Calculated properties

## Ag2ZnSiS4 (space group I-4)
Boltzmann equation in r²SCAN+rVV10 results
relative coherence contribution to the lattice thermal conductivity at 300 K (BTE, r2SCAN): 20.13 %
r2SCAN Boltzmann-transport lattice thermal conductivity anisotropy (highest/lowest direction) at 300 K: 1.55
smallest principal value of the lattice thermal conductivity tensor at 300 K from the Boltzmann transport equation with r²SCAN: 0.49 W/m-K
mean relative phonon linewidth at 300 K (BTE, r2SCAN): 4.56 %
lattice thermal conductivity (κxx + κyy + κzz)/3 at 300 K (r2SCAN, BTE): 0.68 W/m-K

## TiTaSe₄ (space group P2/m)
r²SCAN+D4 results
net magnetization: 0.0 μB/atom

## ordered Cd₀.₂₅Zn₀.₇₅S (space group I4̄2m)
HSE06+D3 results
net magnetization: 0.0 μB/atom

## PrMg₅Hg₂ (space group Immm)
DFT-r2SCAN results
electrical resistivity due to phonon scattering at 300 K along the least resistive direction: 12.81 μΩ-cm

## Cs₂SnGe₃O₉ (space group P6₃/m), (101̄0) face
DFT-r2SCAN results
valence band maximum below the vacuum level: 5.7 eV

## BaNb2O6 (space group Pbam)
HSE06, of the electrons alone, at long wavelengths results
n_max − n_min: 0.231
n: 2.121

## Mg2PtSi (space group P63/mmc), (0001) surface
DFT-r2SCAN results
work function: 2.1 eV

## Ge₃Te₄ (space group R3̄m)
r²SCAN, from the Fermi surface results
directionally averaged Drude plasma energy: 4.30 eV

## Sr₃Ga₂As₄ (space group C2/c)
r²SCANh results
E_f: -1.1 eV per atom

## NaInTe2 (space group I4/mcm)
MPB, on r²SCAN+rVV10 with the gap of HSE06 results
remark: the shortest wavelength that was tried
shortest anomalous-dispersion wavelength λ_min of a waveguide: 1025 nm

## zircon-type ZrSiO₄
DFT-r2SCAN results
ε_inf: 3.88
lowest optical phonon frequency at Γ: 138 cm⁻¹
highest zone-centre phonon wavenumber with the longitudinal-optical (LO) correction: 1100 cm⁻¹
measured: electronic permittivity 3.84 (zircon, above 10^12 Hz)

## defect chalcopyrite cadmium indium telluride (space group I4̄)
a fit to the RPA's screening (on r²SCAN's bands) results
range-separation parameter μ: 1.12 Å⁻¹

## Ba2LuBiO6 (space group R-3)
r²SCANh results
calculated band gap Eg: 3.3 eV

## CoRu₃ (space group P6₃/mmc)
DFT-r2SCAN results
bulk elastic modulus: 289 GPa

## Li₄BaPd₂ (space group P4₂/mnm), (1 1 0) face
DFT-r2SCAN results
specific surface energy: 0.6 J m⁻²

## T′-samarium copper oxide, gap: own
r²SCAN, with independent particles results
thickness for OD 3 at 193 nm: 122 nm
film RI at 193 nm: 2.57
extinction coefficient k of the film at 193 nm: 0.84

## zinc-blende CdSe (space group F-43m)
DFT-r2SCAN results
ion-clamped dielectric constant (r²SCAN): 6.49
measured: CdSe (wurtzite, P63mc): electronic permittivity 6.1 (averaged)

## tavorite vanadium fluorophosphate
r²SCAN+rVV10 results
αV/3 at 300 K (r2SCAN, full QHA): 5.9 10⁻⁶/K
degree of cancellation of the positive thermal expansivity contribution by negative-γ phonon modes at T = 300 K (r2SCAN meta-GGA): 4 %

## PN₂H (phosphorus nitride imide) (space group P2₁2₁2₁)
AMSET without the carriers' screening of phonons (r²SCAN's bands fitted to HSE06's, with spin-orbit coupling) results
hole mobility at 600 K (AMSET): 7 cm²/(V s)
AMSET power factor S²σ at optimal hole doping at 600 K: 2.2 μW/(cm K²)
S (AMSET, p = 10¹⁹ cm⁻³, T = 600 K): 381 μV/K
peak p-type ZT at 600 K with an assumed lattice thermal conductivity: 0.13
μh (AMSET, 600 K, second-best axis): 6 cm²/(V s)
inverse hole lifetime due to polar phonons in the impurity-free crystal at 600 K: 159.9 per ps

## Ba2SrMoO6 (space group P21/c), wavelength: 248, thickness: 2000, diameter: 50, bias: 3, gap: HSE06, bands: hse06
HSE06, with r²SCAN's spin-orbit correction results
calculated photodiode Eg: 3.61 eV

## corundum-type diindium trisulfide
G0W0@r²SCAN results
G0W0 onset of fast impact ionisation for electrons: 5.98 eV
calculated Eg (G0W0, as used in the ionization rates): 1.54 eV
onset of fast hole impact ionization (II) in one-shot GW: 3.4 eV
G0W0 electron lifetime at 15 eV above the CBM: 0.67 fs
measured: In2S3 (I41/amd): band gap 2.12 eV (powder, optical characterisation)

## Zn₂BeO₃ (space group Imm2)
phonons at Γ and the response to a field (r²SCAN+rVV10) results
εs (AMSET input): 8.7
effective energy of the polar optical phonons: 80 meV

## magnesium metagermanate ilmenite, temperature: 300, grain: 20, mass of: Mg, mass: 65.4
Boltzmann equation in r²SCAN+rVV10, with Mg's mass set to 65.4 results
directionally averaged κL at 300 K from the r2SCAN phonon BTE with one element's mass altered: 16.57 W/m-K
largest eigenvalue of κ_lat (r2SCAN, phonon BTE, T = 300 K, one element's mass altered): 17.32 W/m-K
minimum over directions of the lattice thermal conductivity κl at 300 K from r2SCAN Boltzmann transport with mass substitution on one element: 15.06 W/m-K
lattice thermal conductivity anisotropy κ_max/κ_min at 300 K with one element's mass changed (BTE, r2SCAN): 1.15
orientationally averaged lattice thermal conductivity κl at 300 K with monoisotopic elements and mass substitution on one species (Peierls–Boltzmann equation, r2SCAN): 17.10 W/m-K
average frequency-normalised phonon broadening at 300 K from Boltzmann transport in r2SCAN with a modified mass for one element: 1.28 %

## SrTa₆O₁₆ (space group Cm)
r²SCANh results
remark: without LO-TO splitting
ω_max(Γ): 913 cm⁻¹